Calculated properties

When a two-dimensional structure of ordered W0.5Mo0.5TeSe is calculated with LAK, the E_vac − E_CBM is 3.46 eV.

When a neutral Cr-site vacancy in TiCrC2 [R-3m] (28-atom cell, from the pure elements) is calculated with GGA-PBE (remark: doubtful: it includes the strain energy of another functional's geometry), the ΔEf is 4.52 eV.

We ran GGA-PBEsol on a (100)-oriented slab of vanadium(IV) oxide (VO2) (about 11 Å thick, with S for the outermost O) and found that its electron work function is 5.81 eV.

When ordered CoNiAs0.5P1.5 [Pmm2] is calculated with GGA-PBEsol, the ΔEf is -0.47 eV atom⁻¹.

When a sheet of Sn3SiS8 is calculated with DFT-LDA, the VBM depth below vacuum is 6.74 eV.

We ran GGA-PBE on a (001) slab of bcc elemental iron [Im-3m] (8.5 Å film) and found that its electron work function is 3.91 eV. Experimentally, the (001) surface of Fe (Im-3m) has a work function of 4.67 eV ((001) face).

When a (110)-oriented slab of titanium(IV) oxide (TiO2) (about 8 Å thick, with S for the outermost O) is calculated with RPBE, the electron work function is 4.76 eV.

When Ba3Zn3As2TeO14 [P321] is calculated with PBE+D3, the electron effective mass is 0.48 m0.

We ran r²SCAN on a (100) slab of Ti2V2CN [C2/m] (6.8 Å film) (remark: doubtful) and found that its electron work function is 3.76 eV.

We ran DFT-LDA on NiAg [R-3m] (remark: doubtful) and found that its DOS near EF (about ±0.2 eV) is 1.043 states/eV per atom.

We ran PET-OMat-S (machine-learned potential) on a (10-10) slab of tungsten mononitride (WN) [P63mc] (5.1 Å film) and found that its surface energy γ is 0.89 J m-2.

When a N substitutional on O in CsOs2O6 [I41/amd] (1 in 24) is calculated with SevenNet-l3i5 (machine-learned potential), the substitution energy E_sub is 2.41 eV.

When a (001) slab of CaAg [Cmcm] (9.1 Å film) is calculated with GGA-PBEsol, the electron work function is 3.21 eV.

When a sheet of In3GaSe4 is calculated with rev-vdW-DF2 (remark: doubtful), the E_vac − E_CBM is 4.77 eV.

We ran GGA-PBEsol on a (001) slab of C11b moly disilicide (3.9 Å film) and found that its surface energy γ is 2.59 J m-2.

We ran r2SCAN+D3(BJ)-ATM on neutral H at an interstitial site in NbWMo2S8 [P1] (24-atom cell, from the pure elements) (remark: doubtful: it includes the strain energy of another functional's geometry) and found that its ΔEf is -0.19 eV.

When ordered Al0.25In0.75N [Pm-3m] is calculated with GGA-PBE (remark: doubtful: it includes the strain energy of another functional's geometry), the AlN–InN mixing energy (Fm-3m endmembers as reference) is 200.9 meV atom⁻¹.

We ran PBE+D3(BJ) on an In substitutional on Cd in CdPbSSe [R3m] (1 in 7) (remark: doubtful: it includes the strain energy of another functional's geometry) and found that its substitution energy E_sub is 0.32 eV.

When B1 yttrium(III) nitride is calculated with GGA-PBE, the a-axis lattice constant is 4.905 Å. In the lab, it shows a = 4.894 Å (powder).

We ran PBE0 on a neutral In antisite on the Ga site (site 2 of 2) in ordered In0.4Ga0.4Al0.2As [Cm] (30-atom cell) and found that its computed widest DOS gap near the Fermi level EF is 1.274 eV and its computed E_LUMO − E_HOMO is 1.274 eV.

When a (111) slab of Cu3Au-type ScIr3 (11.2 Å film) is calculated with r²SCAN, the electron work function is 4.49 eV.

When a (010) slab of TiPdSi2 [P21/m] (3.5 Å film) is calculated with GGA-PBE, the DOS near EF (about ±0.2 eV) is 0.740 states/eV per atom.

We ran rSCAN on a sheet of ZrSSe [P3m1] (1 layer) (remark: doubtful: it includes the strain energy of another functional's geometry) and found that its ΔEf is -1.69 eV atom⁻¹.

When a Ca substitutional on La in lanthanum hexaboride (LaB6) [Pm-3m] (1 in 4) is calculated with PET-MAD-S 1.6 (machine-learned potential), the substitution energy E_sub is 0.66 eV.

We ran HSE on a sheet of HfS2 and found that its computed widest DOS gap near the Fermi level EF is 2.126 eV and its computed E_LUMO − E_HOMO is 2.126 eV.

When the (001) surface of CrGeTe2 [Pnnm] (4.1 Å film) is calculated with GGA-PBE, the DOS near EF (about ±0.2 eV) is 0.254 states/eV per atom, the spin polarization near EF is 99.63 % and the largest on-site spin moment is 3.422 μB.

When a (100) slab of NbNiAl2 [I-4m2] (3.8 Å film) is calculated with GGA-PBE, the electron work function is 3.92 eV.

We ran GGA-PBE on a (010) slab of Cs6InAs3 [P21/m] (12.9 Å film) and found that its surface energy γ is 0.12 J m-2.

We ran GGA-PBE on a two-dimensional structure of ordered Al0.25In0.5Ga0.25Se and found that its hole effective mass (harmonic mean over directions) is 3.121 m0 and its mixing enthalpy ΔH_mix with respect to In3GaSe4 and Al3GaSe4 in the same 2D structure is -5.373 meV atom⁻¹.

When a (100) slab of ordered In0.6Ga0.4P [I-4m2] (6.1 Å film) is calculated with r²SCAN, the VBM depth below vacuum is 5.38 eV.

When PtP2SnSe6 [C2] is calculated with GGA-PBE, the electron effective mass is 0.56 m0.

We ran PBE+D3(BJ) on NdLaBr4 [C2/m] and found that its largest on-site spin moment is 3.455 μB.